MnFe3 (No. 51) / MEAM (force field) / volume per atom 11.8 A^3/atom
ordered Sn0.5Si0.5As (No. 122) / optB88-vdW (remark: doubtful: it includes the strain energy of another functional's geometry) / heat of formation 0.11 eV atom⁻¹
Co2CuIn2 (I4/mmm), -1.2% uniaxial strain along [100] / PBEsol / density of electronic states g(E) within roughly 0.2 eV on either side of the Fermi level 0.860 states/eV per atom / spin polarisation near the Fermi level -62.60 % / maximum site-projected spin moment 1.492 μB / strain energy per atom 0.248 meV/atom / σ (uniaxial, tension positive) -0.499 GPa
gold monosulfide (No. 12) / LDA (remark: doubtful: it relaxed to a cell whose proportions differ from the given one's by over 8%) / G_Hill 13.02 GPa / E_VRH 35.71 GPa / energy relative to the P21/c phase -1.87 meV/atom / Poisson's ratio ν_H in the Hill approximation 0.372
ordered TiS0.5Se1.25Te0.25 (No. 156) / HSE06+D3(BJ) / density of electronic states g(E) within roughly 0.4 eV on either side of the Fermi level 0.211 states/eV per atom
Mn4SiC2As (No. 187) / HSE06 (remark: not the ground state; doubtful) / heat of formation 0.26 eV atom⁻¹
TlNbOBr4 (No. 5), +0.8% (010) biaxial strain / SCAN / calculated E_g^dir 1.671 eV
C2H6Zn (No. 14), external pressure of 3 GPa / DD-r2SCANH / calculated bandgap 6.62 eV
CrBiSe2 (No. 166) / SevenNet-l3i5 (machine-learned potential) / stiffness matrix element C11 78.01 GPa / stiffness matrix element C12 51.68 GPa / stiffness matrix element C13 42.20 GPa / stiffness matrix element C33 141.9 GPa / stiffness matrix element C44 -7.13 GPa / maximum zone-centre vibrational frequency of the computational cell 286.8 cm^-1
Cu3Bi (No. 194) / SG4 / heat of formation 0.13 eV atom⁻¹
Pd3Ni4 (No. 44), nonmagnetic calculation / r2SCAN (remark: doubtful: it includes the strain energy of another functional's geometry) / total energy minus that of the run with ferromagnetic starting moments 164.0 meV per Ni atom
CsBe4As3 (No. 123), uniaxial [001] strain of +3%, laterally clamped / PBEsol / harmonic mean of the directional hole effective masses 0.250 m_e / strain energy per atom 3.680 meV/atom / σ (uniaxial, tension positive) 2.124 GPa
BaIrGeO6 (P312), -1% biaxial strain in the (0001) plane / r2SCAN / volume per atom 14.5 A^3/atom
hexagonal La2O3 (P-3m1), +2% uniaxial strain along [11-20] / PET-OMat-S (machine-learned potential) / strain energy per atom 1.342 meV/atom / σ (uniaxial, tension positive) 1.303 GPa
Nb8Pd (No. 69) / MACE-MPA-0 (machine-learned potential) (remark: without LO-TO splitting) / ω_max(Γ) 200 cm^-1
YCuZnAl2 (No. 107) / PBEsol / volume per atom 17.4 A^3/atom
Hf2SnS4Se2 (No. 156) / r2SCAN+D3(BJ) / volume per atom 23.5 A^3/atom
Pd5Ag4 (No. 139) / r2SCAN / a-axis length 8.507 angstrom / c-axis lattice parameter 3.957 angstrom / calculated density 11.17 g/cm3 / mean nearest-neighbor separation 2.802 angstrom
LaLuP2 (No. 166) / PBEsol / volume per atom 23.4 A^3/atom
NaBaVF6 (P312), +0.5% biaxial strain in the (0001) plane / HSE06 / calculated bandgap 3.73 eV
Ca2Al2Te5 (No. 164) / r2SCAN+D3(BJ) / stiffness matrix element C13 13.28 GPa / stiffness matrix element C33 40.18 GPa / stiffness matrix element C44 11.49 GPa / Poisson's ratio ν_H in the Hill approximation 0.270
Hf5PbSe8 (No. 12), +1% (100) biaxial strain / r2SCAN+rVV10 / volume per atom 23.4 A^3/atom
alpha-tetrathiafulvalene (C6H4S4) (P21/c), +1.5% biaxial strain in the (001) plane / r2SCAN+D3(BJ) / volume per atom 13.8 A^3/atom [experiment: unstrained C6H4S4 (P21/c): volume = 14.38 Å³/atom (290 K, diffraction)]
Nb4W2Mo3 (P-3m1) / r2SCAN (remark: doubtful) / density of electronic states g(E) within roughly 0.2 eV on either side of the Fermi level 0.547 states/eV per atom